Simulation summary

Q: What does HSE06 give for AgAuBr3Cl (Cc, No. 9)?
A: The theoretical least direct gap is 1.69 eV.

Q: What does r2SCAN give for CsV3Bi4Sb (P6/mmm, No. 191)?
A: The volume is 30.1 Å³ per atom.

Task: estimate the r2SCAN+rVV10 result for EuB2O3F2 (Pnc2, No. 30) (remark: the magnetic order is undecided).
Answer: magnetic moment 0.88 μB per atom

Task: estimate the r2SCAN+rVV10 result for Ba4Bi2O (I4mm, No. 107).
Answer: magnetic moment 0.00 μB per atom

Task: estimate the r2SCAN result for Pb2CrTiO6 (I4mm, No. 107).
Answer: largest atomic moment 1.51 μB, magnetisation 0.00 T and lead of parallel spins over the best other order -2 meV per magnetic atom

Q: What does r2SCAN give for NiBe9 (R3m)?
A: The formation energy is 0.00 eV per atom.

Q: What does r2SCAN+rVV10 give for OsO3F2 (Ima2)?
A: The volume is 15.0 Å³ per atom.

Task: estimate the r2SCAN result for Li2HfO3 (C2/c, No. 15).
Answer: bulk modulus 114 GPa

Task: estimate the PBE result for Mn2SbN3 (Amm2, No. 38).
Answer: formation energy 0.12 eV per atom

Q: What does r2SCAN give for Th2Os2In (P4/mbm, No. 127)?
A: The magnetic moment is 0.00 μB per atom.

Task: estimate the HSE06 result for Cs2LuAlO4 (P21).
Answer: theoretical least direct gap 5.12 eV

Task: estimate the r2SCAN linear response, Monte Carlo result for CsPdF3 (Pm-3m, No. 221) (transition: Néel).
Answer: Néel temperature by linear response 733 K

Task: estimate the PBE result for Y3Au3Sb4 (I-43d, No. 220).
Answer: volume 24.6 Å³ per atom
In the lab, it shows a volume of 23.66 Å³/atom (diffraction).

Task: estimate the r2SCANh result for NdCrOS (R-3m, No. 166).
Answer: density 5.69 g/cm³

Task: estimate the r2SCAN result for Mn3BiN (P-4m2, No. 115).
Answer: density 8.22 g/cm³, energy above competing phases 87 meV/atom, cohesive energy 3.58 eV/atom and states at Fermi level 0.14 per eV per atom

Task: estimate the r2SCAN+rVV10 result for YCuS2 (P212121, No. 19).
Answer: shear modulus 37 GPa and Young's modulus 98 GPa

Task: estimate the PBE result for ScMoF6 (P4/mbm).
Answer: magnetic moment 0.00 μB per atom

Q: What does PBE give for PtGeSe (Pca21)?
A: The formation energy is -0.55 eV per atom.

Task: estimate the r2SCAN+rVV10 result for Bi4O5S (Pmn21, No. 31).
Answer: magnetic moment 0.00 μB per atom

Task: estimate the r2SCAN result for CuP2O6 (Pbam, No. 55).
Answer: magnetic moment 0.00 μB per atom

Q: What does r2SCAN give for CsLiMoO4 (F-43m)?
A: The formation energy is -2.25 eV per atom.

Task: estimate the r2SCAN+rVV10 result for CsNa2Au3Bi2 (P-3m1, No. 164).
Answer: theoretical band gap 0.22 eV

Task: estimate the r2SCAN+U result for Ba3Fe4O9 (Cm, No. 8).
Answer: magnetic moment 0.00 μB per atom

Q: What does r2SCAN+rVV10 give for chalcopyrite MgSiAs2 (I-42d)?
A: The formation energy is -0.41 eV per atom.